{"formula": "monoclinic MgCd2ZnS4", "sg": "Cm, monoclinic", "xc": "optB88-vdW", "remark": "doubtful: it includes the strain energy of another functional's geometry", "formation energy [eV/atom]": -1.01}
{"formula": "monoclinic As4S3Te3", "sg": "P2/m, monoclinic", "xc": "PBE+D3(BJ)", "bulk modulus [GPa]": 42}
{"formula": "tetragonal HfO2", "case": "-3.6% biaxial strain in the (100) plane", "xc": "GW (G₀W₀@LDA)", "calculated smallest direct gap [eV]": 6.287, "observed": "unstrained HfO2 (monoclinic, P21/c): smallest direct gap 5.61 eV (powder, 300 K, diffuse reflectance)"}
{"formula": "PtSe2", "case": "sheet, +1% uniaxial strain in its plane, at right angles to a shortest lattice vector", "xc": "DFT (LDA)", "calculated smallest direct gap [eV]": 1.458}
{"formula": "rhombohedral Cd2SnGeO6", "sg": "R3, rhombohedral", "case": "at 4 GPa", "xc": "DFT (LDA)", "remark": "doubtful", "volume [Å³/atom]": 10.8}
{"formula": "BaSrZr2O6", "sg": "P4/mmm", "case": "+2.4% uniaxial strain along [001], other dimensions held", "xc": "DFT-r2SCAN", "mean distance to the nearest neighbour [Å]": 2.273, "shortest distance from Zr to its first shell of neighbours [Å]": 2.090, "longest distance from Zr to its first shell of neighbours [Å]": 2.139}
{"formula": "rhombohedral Zr5Al2C3", "sg": "R-3m, rhombohedral", "xc": "DFT-PBEsol", "formation energy [eV/atom]": -0.77}
{"formula": "PbMgSe2", "sg": "P3m1", "xc": "DFT-PBEsol", "calculated band gap [eV]": 0.91}
{"formula": "Ga3SbPAs", "sg": "P3m1", "case": "on the lattice of In3SbPAs", "xc": "DFT-PBE", "calculated band gap [eV]": 0.00}
{"formula": "orthorhombic GeSi7", "sg": "Pmm2, orthorhombic", "case": "at 1 GPa", "xc": "DFT-PBEsol", "calculated smallest direct gap [eV]": 0.520}
{"formula": "trigonal Hg6S5Se", "sg": "P3m1, trigonal", "xc": "DFT-PBEsol", "density [g/cm³]": 7.652, "mean distance to the nearest neighbour [Å]": 2.557, "lattice constant a [Å]": 4.193, "lattice constant c [Å]": 20.57, "mean distance from the Hg site to its 4 nearest neighbours [Å]": 2.569}
{"formula": "tetragonal Sc2CH2", "sg": "I-4m2, tetragonal", "xc": "DFT-PBEsol", "remark": "doubtful: the cell is unstable against strain in DFT", "elastic constant C11 [GPa]": 102.1, "elastic constant C12 [GPa]": 31.58, "elastic constant C13 [GPa]": 43.18, "elastic constant C33 [GPa]": 109.3, "elastic constant C44 [GPa]": -30.90}